Computed values

formula  space group  theory  result  experiment
PbRh6Ge4  P-6m2, #187  r²SCAN  volumetric mass density 10.82 g/cm^3; energy above the convex hull of competing phases 25 meV/atom; crystal binding energy relative to isolated atoms 5.09 eV per atom; electronic DOS g(E_F) 0.49 per eV per atom  -
RbPmF4  P4/mmm  r²SCAN  ΔE_f -3.97 eV per atom  -
HfTeSe  P3m1, #156  optB86b-vdW  total magnetic moment per atom 0.00 μ_B/atom  -
solid solution of 30% Ge in Si grown at 700 °C and containing 10^20.1 Ga dopant atoms per cm³  -  VASP (PBEsol)  log10 of the free hole concentration p in cm⁻³ 20.10; log10 of the solubility limit in cm⁻³ 20.10; chemical-potential supersaturation -0.00130 eV  -
NiMoP  Pnma, #62  r²SCAN  calculated energy gap 0.00 eV  NiMoP (Fe2P type, P-62m): band gap 0 eV (a metal, no gap)
AcBO3  P21/m, #11  r2SCAN+rVV10  ΔE_f -3.39 eV per atom  -
ZnTe grown at 700 °C (anion share 1) with Li at a doping level of 10^15.8 cm⁻³  -  Ours   (r2SCAN)  log10 of the free hole concentration p in cm⁻³ 18.75; log10 of the compensating charge concentration in cm⁻³ 12.16; chemical-potential supersaturation -1.14 eV  -
sodium tetrathioantimonate  R3c, #161  r²SCAN  atomic volume 23.2 Å^3/atom  Na3SbS4 (P-421c): volume 23.39 Å³/atom (diffraction)